Q: What does DFT (PBE) give for the point defect Vac_Cu× in Pt-Cu-Al compound PtCuAl₃ (P3m1) (supercell of 30 atoms)?
A: The near-Fermi-level density of states (DOS, window half-width ≈ 0.4 eV) is 0.233 states/eV per atom.

Q: What does DFT (PBEsol) give for Si₄Ge₃C (Cm)?
A: The cell volume per atom is 18.0 Å³ per atom.

Q: What does DFT (PBE) give for ordered Sc₀.₅Al₀.₅N (R3̄m)?
A: The cell volume per atom is 10.0 Å³ per atom.

Task: estimate the DFT (PBE) result for a (0001) slab of ordered Sn₀.₅Ge₀.₅ (P6̄m2) (slab thickness 14.4 Å, H-passivated).
Answer: calculated band gap 0.00 eV

Q: What does LAK give for a (010) slab of ditantalum pentoxide (Cmmm) (thickness t = 13.0 Å) (remark: doubtful: it includes the strain energy of another functional's geometry)?
A: The specific surface energy is 0.75 J m-2.

Task: estimate the DFT (PBE) result for an atomically thin sheet of ordered MoS₁.₅Se₀.₅ (Cm) (thickness 1 layer) (remark: doubtful: it includes the strain energy of another functional's geometry).
Answer: formation energy per atom -0.84 eV/atom

Q: What does DFT (PBE) give for the (10-10) surface of ScInGa2O6 (P-3m1) (8.6 Å film)?
A: The electron affinity (EA) is 4.54 eV.

Task: estimate the HSE06@PBE result for an atomically thin sheet of boron nitride.
Answer: calculated largest E_g near the Fermi energy 5.716 eV and calculated gap between the highest occupied and lowest unoccupied levels 5.716 eV

Task: estimate the MACE-MPA-0 (machine-learned potential) result for NbW2Mo2 (Fmmm).
Answer: lowest zone-center optical phonon frequency (negative if imaginary) 80.84 cm⁻¹

Task: estimate the DFT (PBEsol) result for a neutral Co vacancy (12-fold site) in Co2Al5 (P63/mmc) (28-atom cell, Al-rich).
Answer: formation enthalpy 0.73 eV

Q: What does rSCAN give for I substituting for Se (site 5 of 7) in Al8Se7S (Pm) (1 in 14) (remark: doubtful: it includes the strain energy of another functional's geometry)?
A: The substitution energy is 1.68 eV.

Q: What does DFT (r2SCAN) give for ZnCd₂WN₄ (zinc cadmium tungsten nitride) (Pc)?
A: The hole effective mass m_h* harmonically averaged over directions is 1.287 m0 and the energy of mixing ΔE_mix (reference states: Zn₃WN₄ and Cd₃WN₄, both in space group Pmn21) is -1.494 meV/atom.

Task: estimate the DFT (PBE) result for a (112̄0)-cut slab of InAl₂N₃ (indium aluminum nitride) (roughly 10 angstroms thick, using the ordered phase's crystallographic axes, outermost indium atoms replaced by scandium).
Answer: IP 4.49 eV

Q: What does HSE06@PBE give for a (101̄0) slab of 4H-carborundum (P6₃mc) (slab thickness 5.3 Å, H-passivated)?
A: The IP is 5.73 eV.

Task: estimate the DFT (PBE) result for Zr₃ScN₄ (zirconium scandium nitride) (Pm3̄m).
Answer: near-Fermi-level density of states (DOS, window half-width ≈ 0.4 eV) 0.304 states/eV per atom and energy of mixing ΔE_mix (reference states: ScN and ZrN, both in space group Fm3̄m) -21.88 meV/atom

Q: What does DFT (PBEsol) give for an atomically thin sheet of Al₃BP₄ (remark: doubtful: the cell and its end members may not have kept one structure)?
A: The mixing energy relative to isostructural BP and AlP sheets is 133.5 meV/atom.

Q: What does DFT (PBEsol) give for WAlN₂ (tungsten aluminum nitride) (P3m1)?
A: The formation energy per atom is -0.73 eV/atom.

Task: estimate the mBJ result for the point defect Pb_Sc in zinc blende scandium(III) nitride (1 of 16 replaced).
Answer: total spin magnetic moment of the cell 1 Bohr magnetons and largest on-site spin moment 0.171 Bohr magnetons

Task: estimate the r2SCAN+D3(BJ) result for the (0001) surface of Lu (P63/mmc) (8.0 Å film).
Answer: near-Fermi-level density of states (DOS, window half-width ≈ 0.2 eV) 2.190 states/eV per atom

Task: estimate the DFT (LDA) result for a (112̄0) slab of tin monocarbide (P3m1) (thickness t = 3.6 Å).
Answer: IP 4.45 eV

Q: What does PET-OMat-S (machine-learned potential) give for the point defect S_Se (site 2 of 3) in Hf₂ZrSe₆ (hafnium zirconium selenide) (P3̄m1) (1 of 24 replaced) (remark: doubtful: it includes the strain energy of another functional's geometry)?
A: The substitution energy is -0.31 eV.

Task: estimate the DFT (PBEsol) result for a (101̄0) slab of hafnium monosilicide (P6₃/mmc) (thickness t = 15.9 Å).
Answer: near-Fermi-level density of states (DOS, window half-width ≈ 0.2 eV) 0.276 states/eV per atom

Task: estimate the PBE+D3(BJ) result for the point defect Bi_Mo in WMoSSe₃ (P3m1) (1 of 4 replaced).
Answer: length of lattice vector a 3.352 Å, c lattice constant 12.42 Å, mean dopant–neighbour distance over the 6 closest atoms 2.703 Å and atomic volume change ΔΩ/Ω_0 5.146 %

Q: What does RPBE give for a (112̄0) slab of ordered PbSe₀.₅Te₀.₅ (R3̄m) (thickness t = 4.5 Å) (remark: doubtful: it includes the strain energy of another functional's geometry)?
A: The specific surface energy is 0.14 J m-2.

Q: What does DFT (PBEsol) give for CsRbAgBiBr₆ (P4mm) (remark: doubtful)?
A: The near-Fermi-level density of states (DOS, window half-width ≈ 0.4 eV) is 0.103 states/eV per atom.

Task: estimate the PET-MAD-S 1.6 (machine-learned potential) result for the point defect Se_P (next to 1 B) in GaB₂P₃ (P3m1) (1 of 12 replaced).
Answer: substitution energy 0.34 eV

Q: What does DFT (PBEsol) give for the (010) surface of InAlGa2S6 (Cm) (3.7 Å film)?
A: The electron affinity (EA) is 4.26 eV.

Task: estimate the DFT (PBEsol) result for a (100) slab of gallium orthoniobate (C2/m) (thickness t = 6.0 Å).
Answer: IP 7.58 eV

Q: What does DFT (PBE) give for the point defect N_O (site 3 of 5) in HfWO₅ (hafnium tungsten oxide) (Pm) (doped with 20% nitrogen, biaxially strained by +2% in the ordered crystal's own (100) plane) (remark: doubtful)?
A: The near-Fermi-level density of states (DOS, window half-width ≈ 0.4 eV) is 0.517 states/eV per atom.

Q: What does DFT (PBEsol) give for AgAlTe2 (P3m1)?
A: The cell volume per atom is 30.3 Å³ per atom.
Experimentally, AgAlTe2 (I-42d) has a volume of 29.31 Å³/atom (diffraction).

Q: What does DFT (PBEsol) give for a (110)-cut slab of iron platinum (about 8 Å thick, with cobalt in place of the outermost iron)?
A: The near-Fermi-level density of states (DOS, window half-width ≈ 0.2 eV) is 1.096 states/eV per atom, the spin polarisation in the vicinity of the Fermi level is -52.85 % and the largest on-site spin moment is 2.984 Bohr magnetons.

Task: estimate the r2SCAN+rVV10 result for a sheet of CrSiTe3 (R-3) (1 layer).
Answer: hole effective mass m_h* harmonically averaged over directions 0.226 m0 and largest on-site spin moment 3.293 Bohr magnetons